Calculated properties

[DFT-PBE] t-VLaO4: unit-cell parameter a = 7.520 Å, c = 6.563 Å; vs measured: a = 7.457, c = 6.548 Å (powder)
[WC] GaAuLi2 [F-43m]: density of states within about 0.4 eV of the Fermi energy = 0.294 states/eV per atom
[DFT (LDA)] rammelsbergite (NiAs2) [Pnnm], (010) surface, 5.8 Å film (remark: doubtful: it includes the strain energy of another functional's geometry): γ_surf = 1.3 J m-2
[MEAM (force field)] α-Co: volume per atom = 11 Å^3/atom; vs measured: volume 11.08 Å³/atom (diffraction)
[DFT-PBE] sulvanite-type NbCu3S4: average electronic part of the relative permittivity = 6.355, directionally averaged long-wavelength refractive index = 2.521, double refraction (ne − no) = 0.000
[vdW-DF-C09] ZrHf2C2N [C2/m]: density of states within about 0.4 eV of the Fermi energy = 0.209 states/eV per atom
[DFT-r2SCAN] LiNO3 [R-3c] (remark: doubtful: it includes the strain energy of another functional's geometry): heat of formation = -1.0 eV per atom; vs measured: formation enthalpy -483.1 kJ/mol (298 K)
[r2SCAN+SOC] InSc2N3 [Immm], (010) face, 9.2 Å thick layer (remark: doubtful: it includes the strain energy of another functional's geometry): γ_surf = 1.2 J m-2
[r2SCAN+rVV10] WN [P6_3mc], (10-10) face, 5.0 Å thick layer: calculated band gap = 0.0 eV
[DFT-PBEsol] rock salt ScSe [Fm-3m], (001) face, 16.2 Å thick layer: density of states within about 0.2 eV of the Fermi energy = 0.645 states/eV per atom
[MACE-MPA-0+D3(BJ) (machine-learned potential)] SnSSe [P-3m1], 2D sheet, 3 monolayers: cleaving energy = 0.4 J m-2
[revTPSS] Nb2TaCN2 [Amm2]: density of states within about 0.4 eV of the Fermi energy = 0.443 states/eV per atom